[rVV10] Ba2BiInSe5 (Cmc21): heat of formation = -1.24 eV atom⁻¹
[PBE0] GdScS3 (Pnma): heat of formation = -2.23 eV atom⁻¹
[HSE06, corrected for spin-orbit coupling] chalcopyrite LiInTe2 (I-42d): heat of formation = -0.77 eV atom⁻¹
[r2SCAN] D024 TiPd3 (P63/mmc): heat of formation = -0.66 eV atom⁻¹ [measured: formation enthalpy = -260 kJ/mol, or -0.6737 eV/atom (powder, direct synthesis calorimetry)]
[rev-vdW-DF2] zircon-type neodymium vanadate: heat of formation = -3.15 eV atom⁻¹
[MS2] Sr-åkermanite (strontium magnesium disilicate): heat of formation = -3.05 eV atom⁻¹ [measured: formation enthalpy = -921.74 kcal/mol (298 K)]
[HSEsol] magnesium tetraboride (Pnma): heat of formation = -0.15 eV atom⁻¹ [measured: formation enthalpy = -73.67 kJ/mol, or -0.1527 eV/atom (calorimetry)]
[BEEF-vdW, with its ensemble's spread] rock-salt PbSe (Fm-3m): heat of formation = -0.59 eV atom⁻¹ [measured: formation enthalpy = -102.9 kJ/mol, or -0.5332 eV/atom (298 K)]
[B3LYP] spinel-type potassium tetracyanocadmate: heat of formation = -0.19 eV atom⁻¹
[MACE-MPA-0 (a learned potential that was trained on PBE), at its own relaxed structure and not DFT's] Ni3Sn-type lanthanum trialuminide (P63/mmc): heat of formation = -0.45 eV atom⁻¹ [measured: formation enthalpy = -176 kJ/mol (powder, direct calorimetry)]
[r2SCAN] samarium niobate (C2/c): heat of formation = -3.44 eV atom⁻¹
[PBEsol] calcium tetraborate (P21/c): heat of formation = -2.69 eV atom⁻¹ [measured: formation enthalpy = -798.8 kcal/mol (single crystal, 298 K)]